CsRbOs4O12 (I-4m2), neutral Os vacancy, 36-atom cell
functional: r²SCAN
density of states within about 0.4 eV of the Fermi energy: 0.397 states/eV per atom

tin monoarsenide (I4/mmm, #139)
functional: r²SCAN
density of states within about 0.4 eV of the Fermi energy: 0.354 states/eV per atom

NbPS (Immm, #71)
functional: PBE
remark: doubtful
density of states within about 0.4 eV of the Fermi energy: 0.517 states/eV per atom

VSnSe4 (P2/m), neutral Sn-on-V antisite, 24-atom cell
functional: PBE+D3(BJ)
density of states within about 0.4 eV of the Fermi energy: 0.517 states/eV per atom
spin polarisation of the electronic states near the Fermi level: 5.85 %
net spin magnetisation per cell: 0.338 μ_B
maximum site-projected spin moment: 1.181 μ_B

InGaNAs (P3m1, #156), oxygen replacing nitrogen (ON), ε<sub>biaxial</sub> = +2.4%, strain plane (0001) in the ordered-cell basis, doping level 1/9
functional: PBEsol
density of states within about 0.4 eV of the Fermi energy: 0.319 states/eV per atom

Fe3O4 (Fd-3m), Mn substituting for Fe (4-fold site), 1 in 12
functional: WC
remark: not the ground state
density of states within about 0.4 eV of the Fermi energy: 0.819 states/eV per atom
spin polarisation of the electronic states near the Fermi level: -85.86 %
net spin magnetisation per cell: 25 μ_B
maximum site-projected spin moment: 3.971 μ_B

Sn<sub>3</sub>CGe<sub>2</sub> (P3m1, #156), neutral tin-site vacancy (VSn) (next to 1 C), simulation box of 24 atoms
functional: SCAN
density of states within about 0.4 eV of the Fermi energy: 0.310 states/eV per atom

MgTiCo6C2 (P4/mmm, No. 123), neutral C monovacancy (V_C), 40-atom supercell
functional: PBEsol
density of states within about 0.4 eV of the Fermi energy: 0.650 states/eV per atom
spin polarisation of the electronic states near the Fermi level: -14.18 %
net spin magnetisation per cell: 3.897 μ_B
maximum site-projected spin moment: 0.474 μ_B

Co (Fm-3m)
functional: revPBE
density of states within about 0.4 eV of the Fermi energy: 1.107 states/eV per atom
spin polarisation of the electronic states near the Fermi level: -74.99 %
maximum site-projected spin moment: 1.777 μ_B
experimental value: Co (cubic close-packed (fcc), nanocrystalline, Fm-3m): ordered moment 1.8 μB (film, 21.6 nm, for Co, 300 K, SQUID magnetometry)

HfZr<sub>2</sub>CrN<sub>4</sub> (R3m, #160), nickel replacing chromium (NiCr), 1 out of 4
functional: PBE
density of states within about 0.4 eV of the Fermi energy: 0.330 states/eV per atom
spin polarisation of the electronic states near the Fermi level: -11.50 %
net spin magnetisation per cell: 6.998 μ_B
maximum site-projected spin moment: 2.264 μ_B

ZrTi<sub>4</sub>N<sub>5</sub> (C2/m, #12), neutral titanium-site vacancy (VTi) (site 1 of 2), simulation box of 30 atoms
functional: PBEsol
density of states within about 0.4 eV of the Fermi energy: 0.310 states/eV per atom

NbSSe (P3m1, #156), neutral copper interstitial (Cu<sub>i</sub>), simulation box of 36 atoms
functional: PBE+D3(BJ)
remark: doubtful
density of states within about 0.4 eV of the Fermi energy: 0.663 states/eV per atom

GaAl5N3As3 (P3m1), Hg substituting for Al (site 5 of 5), 20% Hg
functional: LDA
density of states within about 0.4 eV of the Fermi energy: 0.169 states/eV per atom

NbReSi (P31m, #157), neutral rhenium-site vacancy (VRe), simulation box of 27 atoms
functional: optB88-vdW
density of states within about 0.4 eV of the Fermi energy: 0.487 states/eV per atom

In6N5P (P3m1), Zn substituting for In (site 2 of 6), 1 in 24
functional: PBEsol
density of states within about 0.4 eV of the Fermi energy: 0.065 states/eV per atom

normal spinel nickel aluminum oxide, antimony replacing nickel (SbNi), 1 out of 4
functional: PBE
density of states within about 0.4 eV of the Fermi energy: 0.265 states/eV per atom
spin polarisation of the electronic states near the Fermi level: -98.95 %
net spin magnetisation per cell: 5 μ_B
maximum site-projected spin moment: 1.445 μ_B